{"compound": "LiSr2NTe", "space_group": "P4/mmm", "method": "SevenNet-l3i5 (machine-learned potential)", "formation energy [eV per atom]": -1.0}
{"compound": "YCoAl5", "space_group": "P4/mmm", "system": "+3% uniaxial strain along [100], other dimensions held", "method": "r2SCAN meta-GGA", "minimum optical phonon frequency ω_min at the Γ point (imaginary modes negative) [1/cm]": 150.2}
{"compound": "trigonal BeS", "space_group": "P-3m1, #164", "method": "PBEsol+D3(BJ)", "mean atomic volume [Å3/atom]": 15}
{"compound": "tetragonal ordered Ca3Mg0.5Cd1.5In0.5Ga0.5", "space_group": "I4mm, #107", "method": "DFT (PBEsol)", "formation energy [eV per atom]": -0.4}
{"compound": "rhombohedral CaFHO", "space_group": "R3m, #160", "system": "-0.8% biaxial strain parallel to (0001)", "method": "DFT (PBEsol)", "static relative permittivity": 6}
{"compound": "rhombohedral NTi", "space_group": "R3m, #160", "method": "DFT (PBEsol)", "mean atomic volume [Å3/atom]": 9, "experimental value": "NTi (Fm-3m): volume = 9.49 Å³/atom (diffraction)"}
{"compound": "rhombohedral ordered Mg0.2Cd0.2Zn0.6O", "space_group": "R3m, #160", "method": "HSE06 hybrid DFT", "computed electronic band gap [eV]": 2.0}
{"compound": "hexagonal H6HfK2", "space_group": "P-62m, #189", "method": "r2SCAN meta-GGA", "remark": "without LO-TO splitting", "highest optical phonon frequency at Γ [1/cm]": 1423}
{"compound": "Ca2AuN", "space_group": "R-3m", "method": "MACE-MPA-0 (machine-learned potential)", "formation energy [eV per atom]": -0.8}
{"compound": "orthorhombic BiCdLi2MgSb", "space_group": "Pmm2, #25", "system": "[001]–[100] shear strain: +5.4%", "method": "HSE06 hybrid DFT", "computed electronic band gap [eV]": 0.8}
{"compound": "trigonal Al2GaPSb2", "space_group": "P3m1, #156", "system": "(0001) plane strained biaxially by +3.6%, remaining dimensions unchanged", "method": "r2SCAN meta-GGA", "strain-induced change in total energy [meV/atom]": 28.16, "average in-plane normal stress (+ tensile, − compressive) [GPa]": 4.420}
{"compound": "alpha-cristobalite GeO2", "space_group": "P41212", "system": "-0.5% biaxial strain in the (100) plane", "method": "rev-vdW-DF2", "strain-induced change in total energy [meV/atom]": 0.119, "average in-plane normal stress (+ tensile, − compressive) [GPa]": -0.239}
{"compound": "tetragonal BeLiO4V", "space_group": "I-4, #82", "system": "+0.75% biaxial strain parallel to (100)", "method": "r2SCAN+D3(BJ)-ATM", "average high-frequency dielectric constant": 3.335, "directionally averaged long-wavelength refractive index": 1.826}
{"compound": "orthorhombic LiNaO4Pd3", "space_group": "Imm2, #44", "method": "MACE-MPA-0 (machine-learned potential)", "formation energy [eV per atom]": -1.0}
{"compound": "orthorhombic HfNZr", "space_group": "Pmn21, #31", "method": "r2SCAN meta-GGA", "lattice constant a [angstrom]": 3.267, "b-axis length [angstrom]": 5.469, "unit cell dimension c [angstrom]": 5.282, "volumetric mass density [g/cm³]": 9.985, "nearest-neighbor distance averaged over all atoms [angstrom]": 2.245}
{"compound": "monoclinic ordered W0.5Mo0.5Si0.5Ge1.5", "space_group": "Cm, #8", "system": "under uniaxial strain of -1% in the [100] direction", "method": "HSE06 hybrid DFT", "DOS within ~0.2 eV of EF [states/eV per atom]": 0.066, "strain-induced change in total energy [meV/atom]": 2.000, "σ (uniaxial, tension positive) [GPa]": -4.439}
{"compound": "rock-salt CTi", "space_group": "Fm-3m, #225", "system": "under uniaxial strain of +2% in the [111] direction", "method": "r2SCAN meta-GGA", "remark": "without LO-TO splitting", "highest optical phonon frequency at Γ [1/cm]": 515}
{"compound": "Ti2SiGeO8", "space_group": "I-4m2", "system": "on the lattice of Hf2SiGeO8", "method": "DFT (PBEsol)", "minimum optical phonon frequency ω_min at the Γ point (imaginary modes negative) [1/cm]": 60.00}
{"compound": "gamma-TiAl", "space_group": "P4/mmm", "method": "AM05", "DOS within ~0.2 eV of EF [states/eV per atom]": 0.918, "Fermi velocity averaged over the Fermi surface [10⁵ m/s]": 3.641}
{"compound": "tetragonal MoPt3Zn2", "space_group": "P4/mmm, #123", "method": "r2SCAN-L", "formation energy [eV per atom]": -0.5}
{"compound": "CrB-type BNb", "system": "+1.6% biaxial strain parallel to (001)", "method": "HSE06 hybrid DFT", "DOS within ~0.2 eV of EF [states/eV per atom]": 0.214, "Fermi velocity averaged over the Fermi surface [10⁵ m/s]": 6.414, "strain-induced change in total energy [meV/atom]": 10.78, "average in-plane normal stress (+ tensile, − compressive) [GPa]": 9.201}
{"compound": "tetragonal Fe6GeZn", "space_group": "P4/mmm, #123", "system": "-1.6% biaxial strain parallel to (001)", "method": "r2SCAN meta-GGA", "minimum optical phonon frequency ω_min at the Γ point (imaginary modes negative) [1/cm]": 148.6}
{"compound": "tetragonal Ni2P2Zr", "space_group": "I4/mmm, #139", "system": "-1% biaxial strain parallel to (100)", "method": "r2SCAN+rVV10", "computed electronic band gap [eV]": 0.0}
{"compound": "tetragonal Co2HfSi2", "space_group": "I4/mmm, #139", "system": "+1.5% biaxial strain parallel to (100)", "method": "r2SCAN meta-GGA", "remark": "without LO-TO splitting", "highest optical phonon frequency at Γ [1/cm]": 510}
{"compound": "tetragonal ordered MgS0.8Te0.2", "space_group": "I-4m2, #119", "method": "SevenNet-0 (machine-learned potential)", "remark": "without LO-TO splitting", "highest optical phonon frequency at Γ [1/cm]": 340}
{"compound": "orthorhombic ordered Cd0.6Zn0.4S0.8Te0.2", "space_group": "Imm2, #44", "method": "optPBE-vdW", "formation energy [eV per atom]": -0.7}
{"compound": "monoclinic S2Ti", "space_group": "C2/m, #12", "method": "DFT (PBEsol)", "minimum optical phonon frequency ω_min at the Γ point (imaginary modes negative) [1/cm]": 61.53}
{"compound": "orthorhombic AsGeMgP", "space_group": "I212121, #24", "method": "r2SCAN-L", "mean atomic volume [Å3/atom]": 23}
{"compound": "AlB2PAs2", "space_group": "Imm2", "system": "-1% uniaxial strain along [010]", "method": "DFT (PBEsol)", "maximum first-shell bond length around aluminum [angstrom]": 2.431, "⟨ε⊥⟩ [%]": 0.204}
{"compound": "BaSr2W2O9", "space_group": "R3m", "method": "r2SCAN meta-GGA", "remark": "doubtful", "hole conductivity effective mass (directional harmonic mean) [m0]": 1.578}
{"compound": "MnZrF6", "space_group": "R-3", "method": "TASK", "total magnetic moment per atom [μB/atom]": 0.6}
{"compound": "rhombohedral BaO3Ti", "space_group": "R-3, #148", "method": "LDA+U", "average high-frequency dielectric constant": 4.750, "directionally averaged long-wavelength refractive index": 2.179, "ne − no": -0.129, "experimental value": "BaO3Ti (P4mm): electronic permittivity = 5.76 (approximate, square of visible refractive index 2.4); BaO3Ti (perovskite, P4mm): refractive index = 2.4; BaO3Ti (tetragonal, P4mm): size of the birefringence = 0.073 (single crystal, 293 K, average of four crystals, optically negative)"}